First-principles data

Cr1 Na1 Se2 (R3m), (112̄0) surface plane, slab thickness = 7.4 Å by LDA -> theoretical bandgap 0.00 eV
ordered Mg₀.₂₅Zn₀.₇₅O (Pmmm) by LDA -> theoretical bandgap 1.32 eV [measured: Mg0.25Zn0.75O (alloy, P63mc): band gap 3.83 eV (film, optical absorption)]
ordered Sn₀.₅Ge₀.₅Te (Pmc2₁), freestanding sheet, number of layers: 3 by HSE06 -> theoretical bandgap 0.59 eV
C1 Ge9, thin (010)-oriented layer, ca. 8 Å thick by HSE06 -> theoretical bandgap 0.42 eV
Al2 Hf3 Nb1 (P3̄m1), (112̄0) surface plane, slab thickness = 9.5 Å by PBEsol -> theoretical bandgap 0.00 eV
Ag5 Cu4 (Fmmm) by PBEsol -> theoretical bandgap 0.00 eV
Gd2Te3 (Pnma), (100) surface, 17.9 Å film by HSE06 -> theoretical bandgap 0.46 eV
Pt1 V2 (I4/mmm), (101) surface plane, slab thickness = 12.9 Å by HSE12 -> theoretical bandgap 0.00 eV
V5Co (Cmmm), (010) surface, 18.3 Å film by r²SCAN -> theoretical bandgap 0.00 eV
Ge2 Mo3 Si1 Ti3 (P6̄2m) by optPBE-vdW -> theoretical bandgap 0.00 eV
KZn4P3 (R-3m), (11-20) surface, 10.0 Å film by sX-LDA -> theoretical bandgap 1.19 eV
Cu1 Nb1 Ru2 Ta2, thin (110)-oriented layer, thickness of about 8 Å, with substitution of the outermost Ru by Ir by HSE06 -> theoretical bandgap 0.00 eV
Ag1 Ir1 La2 (R3̄m), (112̄0) surface plane, slab thickness = 4.2 Å by HSE06 -> theoretical bandgap 0.00 eV
As1 Se2 (C2/m) by HISS+SOC -> theoretical bandgap 1.33 eV
As2 C1 V2 (R3̄m), freestanding sheet, number of layers: 2 by rVV10 -> theoretical bandgap 0.00 eV
Ca1 Ga2 N4 Si1 (I4̄2m) by PBEsol -> theoretical bandgap 1.81 eV